DFT results

Calculations on trigonal SSeSn3Te in #156 with r2SCAN+rVV10 yield a bulk elastic modulus of 39 GPa.
Experiment gives AlN (wurtzite, P63mc) at ambient pressure a band gap of 6.2 eV (298 K). Calculations on hexagonal AlN (aluminium nitride) in #194 (2 GPa) with HSE06 hybrid DFT yield a theoretical electronic band gap of 2.94 eV.
Calculations on monoclinic CSZr in #12 (-1% (001) biaxial strain) with DFT (PBE) yield a DOS near EF (about ±0.2 eV) of 0.266 states/eV per atom, a total energy per atom referenced to zero strain of 2.153 meV/atom and an avg. in-plane stress (+ = tension) of -1.933 GPa.
Calculations on orthorhombic Sn2Ti2Zn2Zr in #69 (-3% (010) biaxial strain) with r2SCAN meta-GGA yield a theoretical electronic band gap of 0.00 eV.
With PET-OMat-S+D3(BJ) (machine-learned potential), we obtain for orthorhombic BiClO2Sr in #63 an arithmetic mean of the Voigt and Reuss shear moduli of 20.62 GPa, an aggregate Young's modulus Y (VRH) of 53.37 GPa, a Poisson's ratio from the Hill-averaged bulk and shear moduli of 0.294, a longitudinal sound speed in the polycrystalline material of 3.421 km/s, a polycrystalline transverse sound velocity of 1.848 km/s and a θD from the mean sound velocity of 226.1 K.
Calculations on orthorhombic Cd2Mg2NiZn in #22 (+1% uniaxial deformation along [100]) with DFT (PBEsol) yield a DOS near EF (about ±0.4 eV) of 0.305 states/eV per atom, a total energy per atom referenced to zero strain of 0.175 meV/atom and a stress along the uniaxial loading direction (positive for tension) of 0.610 GPa.
Measurements on unstrained BaTiO3 (P4mm) find an electronic permittivity of 5.76 (square of refractive index). Measurements on unstrained BaTiO3 (orthorhombic, Amm2) find a refractive index of 2.395 (at 589 nm, least principal value). Calculations on orthorhombic barium metatitanate (-0.8% (001) biaxial strain) with DFT (PBEsol) yield a lowest Γ-point phonon frequency excluding acoustic modes (imaginary reported as negative) of 99.88 cm⁻¹, a direction-averaged optical dielectric constant of 6.158 and an orientationally averaged refractive index in the long-wavelength limit of 2.482.
With DFT (PBEsol), we obtain for an atomically thin sheet of HfMoS4 a DOS near EF (about ±0.2 eV) of 0.602 states/eV per atom.
With PBE+U, we obtain for monoclinic BaLaNi3O7 in #8 a unit cell dimension a of 11.48 angstrom, a b of 11.68 angstrom, a unit-cell parameter c of 5.386 angstrom and a ∠(a, c) of the conventional cell of 90.10 degrees.
With PET-OMat-S (machine-learned potential), we obtain for rhombohedral CdHgS5Zn3 in #160 (-1.6% (0001) biaxial strain) a volume of 22.1 Å³ per atom.
With WC, we obtain for Cu7Zn in P2/m (-3% uniaxial strain along [100]) a DOS near EF (about ±0.2 eV) of 0.320 states/eV per atom.
With DFT-LDA, we obtain for orthorhombic GaN3Sc2 in #71 (+3.6% uniaxial deformation along [100]) a theoretical electronic band gap of 0.66 eV.
As measured, unstrained Al3Cu4 (monoclinic) has a band gap of 0 eV (metallic, no gap). With r2SCAN meta-GGA, we obtain for monoclinic Al3Cu4 in #12 (+1% (001) biaxial strain) a theoretical electronic band gap of 0.00 eV.
In the lab, unstrained BaF2 (fluorite, Fm-3m) shows a band gap of 10.59 eV (low temperature). Calculations on cubic barium difluoride (-0.8% uniaxial deformation along [111]) with PBE+D3 yield a theoretical electronic band gap of 6.72 eV.
With DFT (PBEsol), we obtain for YScIn2N4 in Pmmm (+1% uniaxial strain along [001]) a largest N–ligand distance in the first coordination shell of 2.402 angstrom and an avg. transverse strain εT of -0.211 %.
With MS2, we obtain for gray antimony (Sb) (1.5 GPa) (remark: doubtful) a DOS near EF (about ±0.2 eV) of 0.147 states/eV per atom.
With SCAN, we obtain for rhombohedral AgAl4Ni2Ru in #166 a DOS near EF (about ±0.2 eV) of 0.276 states/eV per atom.
With PET-MAD-S 1.6+D3(BJ) (machine-learned potential), we obtain for trigonal Mo2S5Se3W2 in #156 (+1.2% (0001) biaxial strain) (remark: without LO-TO splitting) an ω_max(Γ) of 423 cm⁻¹.
With MACE-MPA-0 (machine-learned potential), we obtain for orthorhombic AuNi3 in #44 a formation energy per atom of 0.16 eV/atom.
In the lab, unstrained SrTiO3 (I4/mcm) shows a band gap of 3.2 eV (single crystal, 4.2 K, spectroscopic ellipsometry). With PBE0, we obtain for tetragonal strontium titanium trioxide (-3% equibiaxial strain in (001), other strain components zero) a theoretical smallest direct gap of 4.366 eV.
Calculations on rhombohedral FeO3Ti in #161 (+1.5% (0001) biaxial strain) with DFT (PBEsol) yield a magnetization M of 0.80 μB/atom.
With revPBE, we obtain for NaCrO2 in C2/m a maximum spin magnetic moment on a single atom of 2.606 μ_B.
Calculations on trigonal ZnS (zinc monosulfide) in #156 (-3% (0001) biaxial strain) with DFT (PBEsol) yield an out-of-plane strain normal to (0001) of 2.019 %.
With rev-vdW-DF2, we obtain for W2Mo2Se7Te in Pm (remark: doubtful) a CBM effective mass of 0.61 m_e.